Σ89 (994)[1-10] symmetric tilt grain boundary in bcc Mo / LAK + Landauer transport (remark: the same calculation in r2SCAN missed its lab check) / RA: 0.856 fΩ m² / mean electron reflection probability: 49.5 % / specific Landauer conductance (per unit area): 0.5785 ×10¹⁵ S/m²
amorphous InGaZnO4, Zn atom (bonded to 3 O and 1 H; to 4 O without the defect; 1.57 Å from the defect) at an O vacancy holding one H (charge -1; as H on metal; the missing O was bonded to 2 Ga and 1 Zn; nearest metals Zn at 1.6 Å, Ga at 1.8 Å, Ga at 1.9 Å, Zn at 3.2 Å and In at 3.3 Å) / LAK on r2SCAN geometries (remark: such values missed their lab check; a learned potential made the glass; it may ionize in a larger cell; metals trap two of the electrons, and in HSE06 such forms are almost never as stable as charge +1) / ⁶⁷Zn quadrupole coupling constant (C_Q): 18.9 MHz
gaseous AlH3(SMe2), name: (dimethyl sulfide)trihydridoaluminium / PBE0-D3(BJ)//ωB97X-D3(BJ) (remark: not checked against measurements) / IE_v: 9.67 eV / adiabatic ionisation potential (AIP): 8.63 eV / adiabatic electron affinity EA_ad (anion fragments into a weakly bound complex): 0.38 eV / vertical detachment energy of the anion (weakly bound fragments): 3.67 eV
amorphous HfO2 with 6.7 OH per nm², reaction O-H* + Hf(NMe2)4 → O-Hf(NMe2)3* + HNMe2 (Hf(NMe2)4 = tetrakis(dimethylamido)hafnium) at a full inhibitor layer of ethanol (bound by EtOH + OH* → C2H5O* + H2O; 5.9 per nm²), less one molecule per cell,, 1.19 nm² cell / optB88-vdW//r2SCAN+rVV10 (remark: not checked against measurements; one patch of a glass that a learned potential made) / reaction energy with the products still adsorbed, referenced to the separated reactants: -0.43 eV
Si(CH3)2(CHCH2) adsorbed on Al-terminated θ-CuAl2(001) / RPBE//rev-vdW-DF2 (remark: the same calculation in rev-vdW-DF2 missed its lab check) / formation energy E_f with respect to gaseous CH4, SiH4 and H2: 2.92 eV
3C-SiC (F-43m) containing 3.0×10²¹ cm⁻³ of substitutional As_C (6.25% of the C sublattice), periodic array of neutral dopants, at the undoped r2SCAN lattice, no spin-orbit coupling / HSE06 on r2SCAN geometries (remark: not checked against measurements; the Fermi level is uncertain) / EF − EC: 0.850 eV
In-Ga-O in the amorphous phase (In:Ga at. ratio 1:1), O atom (bonded to 2 In and 1 Ga; 3.60 Å from the defect) at interstitial H (charge -1; as a hydroxyl; nearest metals Ga at 2.6 Å, In at 2.6 Å, In at 2.6 Å, In at 2.7 Å and In at 3.2 Å) / HSE06 on r2SCAN geometries (remark: such values missed their lab check; a learned potential made the glass; it may ionize in a larger cell; metals trap two of the electrons, and in HSE06 such forms are almost never as stable as charge +1) / C_Q(¹⁷O): 6.36 MHz
Ga2O3 with an amorphous structure, O vacancy (charge +1; the missing O was bonded to 3 Ga; nearest metals Ga at 1.8 Å, Ga at 1.8 Å, Ga at 2.8 Å, Ga at 3.1 Å and Ga at 3.6 Å) / DFT-r2SCAN (remark: not checked against measurements; a learned potential made the glass; this form is never the stable one in HSE06) / square root of the second central moment of the full EPR spectrum due to In, Ga and H hyperfine interactions: 81.7 mT / standard deviation of the full EPR spectrum due to In, Ga and H hyperfine splittings excluding the largest-contributing nucleus: 34.6 mT / normalized participation ratio of the spin density (~180-atom cell): 0.037
monoclinic zirconia, Fe on the Zr site (FeZr), charge 0, spin 2, about C1 symmetry, nucleus: O with 1 Fe at 1.82 Å and 2 Zr at 2.15 to 2.20 Å, 1.82 Å from the atom with the most spin / DFT-HSE06 (remark: the ground state is unsure) / ¹⁷O hyperfine coupling (Axx + Ayy + Azz)/3: -6.28 MHz / b(¹⁷O) in A∥ = a + 2b: 4.25 MHz / electric quadrupole interaction constant eQV_zz/h of O-17: -5.84 MHz / quadrupole asymmetry parameter: 0.10 / spin density integrated over the atom's Voronoi cell: 0.062 electrons / s contribution to the site's PAW-sphere spin magnetisation: 0.003 electrons
trigonal ditungsten carbide (W2C) [P-31m], vacancy-mediated migration of Ag, on W's site, paired with a vacancy of W / HSE06 on r2SCAN geometries (remark: not checked against measurements; a hybrid on so coarse a k-mesh is unreliable in a metal; activation energies built on it missed their lab check) / migration barrier Em (∥ [001]): 3.38 eV
Sc3PbB [Pm-3m] / DFT-r2SCAN / a-axis lattice constant: 4.671 Å [experimental value: a = 4.622 Å (diffraction)]
the reaction Mo(NH)F2* → Mo(HF)NF* on Mo/N-terminated β-Mo2N(001) / optB88-vdW//rev-vdW-DF2 (remark: this method puts whole depositions too far uphill) / reaction energy with each species adsorbed separately: 1.82 eV
Mo(NMe2)4 adsorbed on diamond(100)-(2×1), with one H on each dimer atom, coverage 0.99 per nm², intact / r2SCAN+rVV10 (remark: not checked against measurements) / adsorption energy, defined as E(adsorbate/surface) − E(surface) − E(free adsorbate): -0.63 eV
Si(100)-(2×1), with one H on each dimer atom, tricarbonyl(trimethylenemethane)ruthenium adsorbed on a full inhibitor layer of butylphosphonic acid (bound by BuPO3H2 + H* → PC4H10O3* + H2; 5.1 per nm²), less one molecule per cell,, 1.18 nm² cell / transition-state theory on rev-vdW-DF2//r2SCAN+rVV10 (remark: not checked against measurements; with estimated vibrations) / log10[k_des,mol (s⁻¹)] at 150 °C: 12.9
V_O + N near the interface of a-Al2O3 on a-InGaZnO4, 2.5 Å into the amorphous InGaZnO4 from interface 2 / DFT-HSE06 (remark: one site in one model; this method missed its lab check) / Fermi-contact term A_iso for N-14, atom of highest spin density, q = +2: 44.2 MHz
insertion NbI5(g) + SiCl2(g) → Nb(SiCl2I)I4(g) / ωB97M-V//ωB97X-D3(BJ) (remark: this method missed its lab check on transition metals' reaction enthalpies; the bond is only partly broken in the product) / ΔrH(298 K): -140.5 kJ/mol / ΔG of reaction at 100 °C and 1 bar: -70.5 kJ/mol / ΔG of reaction at 200 °C and 1 bar: -51.0 kJ/mol / ΔG of reaction at 300 °C and 1 bar: -31.6 kJ/mol / ΔG of reaction at 400 °C and 1 bar: -12.2 kJ/mol
cubic calcium fluoride, Ti on the Ca site (TiCa) / DFT-HSE06 (remark: this method missed its lab check) / upper limit of the stable charge-state range: 2 e
α-cristobalite SiO2(101) surface with a single-silanol density of 4.9 nm⁻², reaction O-Sn(NMe2)3* + H2O + H2O → O-Sn(NMe2)2(OH)* + HNMe2 + H2O (co-reactant's ligand exchange; following O-H* + Sn(NMe2)4 → O-Sn(NMe2)3* + HNMe2; the grafted Sn is bonded to one O of the surface), 1.63 nm² cell / transition-state theory on HSE06-D3(BJ)//r2SCAN+rVV10 (remark: r2SCAN+rVV10 missed its lab check on barriers; the products lie above the transition state) / log10[k(100 °C)/s⁻¹], starting from the adsorbed state: 8.9 / log10[k(200 °C)/s⁻¹], starting from the adsorbed state: 9.4 / log10[k(300 °C)/s⁻¹], starting from the adsorbed state: 9.8 / log10[k(400 °C)/s⁻¹], starting from the adsorbed state: 10.1
β-Si3N4 [P63/m], Ge on Si's site next to a vacancy of N, on the N site with 3 Si neighbours at a mean 1.74 Å, net spin 1 μB at charge -2 and 0 μB at charge -3, in a metastable form at charge -2 / DFT-r2SCAN (remark: it has rearranged away from the named sites; such values missed their lab check) / PL FWHM (0 K, hole capture, initial charge -3): 0.53 eV
4H-SiC:As (P63mc, 0.781% of Si sites, [As] = 3.8×10²⁰ cm⁻³), periodic array of neutral dopants, site beside 4 C (quasi-cubic), at the undoped r2SCAN lattice, site symmetry 3m, no spin-orbit coupling / TASK on r2SCAN geometries (remark: the same calculation in HSE06 missed its lab check; another form is close in energy, and other methods may prefer it) / theoretical dopant-induced band-gap change ΔEg between host-derived band edges: -0.028 eV
Ru(0001), with a full layer of H in fcc hollows, N atom (in C8H25MoN4; bonded to 2 C and Mo; N-C 1.45 Å, N-Mo 1.97 Å; one of 2 alike) of reacted Mo(NMe2)4 (turned into C8H25MoN4 (with H from the slab, on Ru)), coverage 0.99 per nm² / RPBE ΔSCF on r2SCAN+rVV10 geometries (remark: its lab check passed, but had no case like this; other products may be lower) / binding energy of the N 1s photoemission line (zero at the Fermi level, calibrated using one measured line): 398.26 eV
bare alpha-Al2O3 (0001), Si atom (bonded to 2 C and 2 N) of intact adsorbed SiMe2(NMe2)2, coverage 0.73 per nm² / r2SCAN on r2SCAN+rVV10 geometries (remark: at best metastable, as a reacted form is lower) / ground-state q_Bader(Si): 2.87 e / Bader charge of Si with the core hole (hole charge included): 2.11 e / change in adsorbate Bader electron population from the ground state to the core-hole state (overestimates electron transfer): 0.11
bare (110) face of RuAl, C atom (bonded to H, C and 2 Co) of intact adsorbed dicobalt hexacarbonyl tert-butylacetylene, coverage 1.00 per nm² / PBEsol ΔSCF on r2SCAN+rVV10 geometries (remark: its lab check passed, but had no case like this; at best metastable, as a reacted form is lower) / binding energy of the C 1s photoemission line (zero at the Fermi level, calibrated using one measured line): 283.67 eV
SiCl4(ads) on TaSi2(10-12) with Si termination / rev-vdW-DF2 (remark: this method missed its lab check) / energy of adsorption (negative = exothermic): -0.41 eV / formation energy E_f with respect to gaseous HCl, SiH4 and H2: -3.57 eV
amorphous mixed oxide of indium, gallium and zinc in the atomic proportions 4:2:3, Ga atom (bonded to 4 O; 2.96 Å from the defect) at interstitial H (charge -1; as H on metal; nearest metals In at 1.7 Å, In at 2.1 Å, Zn at 2.9 Å, Ga at 3.0 Å and In at 3.1 Å) / DFT-r2SCAN (remark: not checked against measurements; a learned potential made the glass; usually not the lowest form at this charge; without the cell's charged background, about 0.2 eV higher per unit of positive charge; with the core hole its sign may differ) / Ga 1s BE shift (initial state only) vs. mean Ga BE of the defect-free film: -0.16 eV / ΔEB(Ga 1s, initial state) with respect to the same site in the defect-free cell: -0.07 eV
Sb-substituted wurtzite AlN (25% cation-site substitution), stress-free, one quasi-random Al36Sb12N48 cell / DFT-HSE06 (remark: this method missed its lab check) / theoretical E_gap (counting any defect levels): 1.6 eV
gas-phase dissociative ionization e⁻ + AlMe2(NHMe) → AlMe2⁺ + NHMe + 2 e⁻ / r2SCAN-D4//ωB97X-D3(BJ) (remark: not checked against measurements) / thermodynamic threshold energy at 0 K: 10.33 eV
hexagonal lanthanum oxide [P-3m1], K at an interstitial site (K_i), in the growth that favours it most, with chemical potentials relative to the elements of 0 eV for K / r2SCAN with HSE06 band edges (remark: a lower state may be missing; not checked against measurements) / defect formation energy at the valence band maximum (q = +1): -0.53 eV / defect formation energy at the valence band maximum (q = 0): 4.43 eV / defect formation energy E^f for a mid-gap Fermi level: 2.11 eV
scission of a ring bond in cyclo[C(O)CCHCHCHCCH2CH2]*, yielding CCHCHCHCCH2CH2CO*, on Rh(211) / optB88-vdW//rev-vdW-DF2 (remark: not checked against measurements) / reaction energy with each species adsorbed separately: -0.33 eV
aqueous Ge–H oxidation of Ge, modeled by the cluster GeH(GeH3)2-H, with ClO⁻ as the oxidizing agent, 3 further explicit waters, etchant at 1 mol/L, one-step oxidation / PBE0-D3(BJ)/SMD//B3LYP-D4 (remark: this method missed its lab check) / free energy of the pre-reaction complex with respect to the isolated reactants at 25 °C: 30.2 kJ/mol / Gibbs energy of the transition state relative to the separated reactants (Ge-O forms, H-O forms, Ge-H breaks and O-Cl breaks, 25 °C): 101.3 kJ/mol / G(product complex) − G(separated reactants) at 25 °C: -311.2 kJ/mol
neutral Cr atom interacting with a neutral Fe atom in vacuum, lowest electronic state found, spin-unrestricted / scalar-relativistic MP2 (remark: less sure, as one determinant describes the pair poorly; unlike r2SCAN's) / number of unpaired electrons (nα − nβ) at r = 1.4 Å: 0.00 / number of unpaired electrons (nα − nβ) at r = 1.6 Å: 4
Mn-containing symmetric tilt CSL boundary Σ13 (320)[001] in fcc-Cu, substituting for Cu, 4.34 solute atoms per nm² / r2SCAN + Landauer transport (remark: this method missed its lab check on pure metals' clean boundaries; what a magnetic solute adds depends strongly on the functional; may not be converged) / change in specific resistance relative to the clean grain boundary: 0.102 fΩ m² / RA: 0.219 fΩ m² / mean electron reflection probability: 20.3 % / specific Landauer conductance (per unit area): 0.9279 ×10¹⁵ S/m²